First-principles data

Within r2SCAN+rVV10, selenium(IV) oxide (Pbca) is found to have an E_form of -0.70 eV/atom. In the lab, SeO2 (P42/mbc) shows a formation enthalpy of -225.35 kJ/mol (298 K).

Within r²SCAN, orthorhombic calcium dichloride (Pnnm) is found to have an E_form of -2.74 eV/atom. Experimentally, it has a formation enthalpy of -795.4 kJ/mol (quoted from a thermochemical compilation).

Within GGA-PBEsol, ordered Sr0.5Ca0.5Hg3 (P-6m2) is found to have a mean linear thermal expansion coefficient at 300 K (full QHA, PBEsol) of 40.9 ppm/K, a PBEsol percentage of the other modes' thermal expansion cancelled at 300 K by phonons that stiffen on expansion of 0.0 % and an adiabatic compression heating coefficient at 300 K calculated with PBEsol of 15.8 K/GPa.

Within r2SCAN+rVV10, KCdPS4 (I-4) is found to have an electron density-of-states effective mass of 0.67 m0, a lightest principal electron mass of 0.54 m0, a maximum directional electron effective mass of 0.76 m0, a CB to CB+1 separation ΔE at the CBM k-point of 1.46 eV, a DOS effective mass md* for holes of 0.88 m0 and a hole effective mass in the lightest direction of 0.78 m0.